Calculated properties

Task: estimate the DFT-HSE06 result for monoclinic MnSb2S4.
Answer: calculated least direct gap 2.07 eV

Q: What does DFT-HSE06 give for orthorhombic Sr3BeO4 (space group Pnma, #62)?
A: The calculated least direct gap is 5.00 eV and the calculated band gap with spin-orbit coupling is 4.99 eV.

Q: What does DFT-r2SCAN give for V3(PO4)2 (space group P4332)?
A: The calculated least direct gap is 1.71 eV.

Q: What does HSEsol give for trigonal Cs3AuI2 (space group P-3m1, #164)?
A: The calculated least direct gap is 3.70 eV, the density is 5.34 g/cm³ and the energy above competing phases is 25 meV/atom.

Q: What does DFT-HSE06 give for ilmenite-type CuVO3 (space group R-3, #148)?
A: The calculated least direct gap is 1.48 eV.

Q: What does DFT-HSE06 give for In2MoO6 (space group P321)?
A: The calculated least direct gap is 3.39 eV.

Task: estimate the DFT-HSE06 result for orthorhombic Hf2ON2 (space group Ibca, #73).
Answer: calculated least direct gap 3.27 eV and calculated band gap with spin-orbit coupling 3.08 eV

Q: What does DFT-HSE06 give for orthorhombic Lu3AlO6 (space group Cmc2_1, #36)?
A: The calculated least direct gap is 5.89 eV and the calculated band gap with spin-orbit coupling is 5.78 eV.

In experiments on V2O5 (Pmmn), the smallest direct gap is 2.3 eV (powder, diffuse reflectance).
Task: estimate the DFT-HSE06 result for monoclinic V2O5 (space group C2, #5).
Answer: calculated least direct gap 2.49 eV

Q: What does DFT-HSE06 give for monoclinic CsAgTeS3 (space group P2_1/c, #14)?
A: The calculated least direct gap is 2.79 eV.

Task: estimate the DFT-HSE06 result for hexagonal Sr3InN3 (space group P6_3/m, #176).
Answer: calculated least direct gap 1.31 eV and calculated band gap with spin-orbit coupling 1.16 eV

Task: estimate the PBE0 result for monoclinic Li3BaCaPN4 (space group P2_1, #4).
Answer: calculated least direct gap 3.89 eV, density 3.62 g/cm³ and energy above competing phases 6 meV/atom

Q: What does DFT-HSE06 give for La3PaO7 (space group Cmcm)?
A: The calculated least direct gap is 4.73 eV.

Task: estimate the DFT-HSE06 result for hexagonal Ge3Te2O12 (space group P-6, #174).
Answer: calculated least direct gap 3.64 eV, calculated band gap with spin-orbit coupling 3.63 eV, density 3.40 g/cm³ and energy above competing phases 87 meV/atom

As measured, Bi2O3 (β, tetragonal, P-421c) has a band gap of 2.58 eV.
Task: estimate the DFT-HSE06 result for orthorhombic Bi2O3 (space group P2_12_12, #18).
Answer: calculated least direct gap 3.27 eV

Task: estimate the r2SCAN+rVV10 result for orthorhombic K3TlNbO3F3 (space group Aem2, #39).
Answer: calculated least direct gap 2.16 eV

Q: What does DFT-HSE06 give for TlPaO3 (space group Pm-3m)?
A: The calculated least direct gap is 4.19 eV.

Task: estimate the DFT-HSE06 result for monoclinic CuZnSc2GaO6 (space group C2/m, #12).
Answer: calculated least direct gap 3.10 eV

Task: estimate the DFT-r2SCAN result for hexagonal HoAgO2 (space group P6_3/mmc, #194) (remark: 4f levels left out).
Answer: calculated least direct gap 3.11 eV

Task: estimate the r2SCANh result for orthorhombic RhNbO4 (space group Pbcn, #60).
Answer: calculated least direct gap 1.90 eV, density 6.64 g/cm³ and energy above competing phases 37 meV/atom

Q: What does DFT-HSE06 give for cubic Li5Al3Se6Br2 (space group I-43m, #217)?
A: The calculated least direct gap is 4.40 eV.

Q: What does DFT-HSE06 give for monoclinic Al13TiO7N9 (space group Pm, #6)?
A: The calculated least direct gap is 1.21 eV.

Task: estimate the DFT-HSE06 result for monoclinic LiMgCoO3 (space group C2/m, #12).
Answer: calculated least direct gap 4.41 eV

Q: What does DFT-HSE06 give for Y3NbO7 (space group P1)?
A: The calculated least direct gap is 4.64 eV.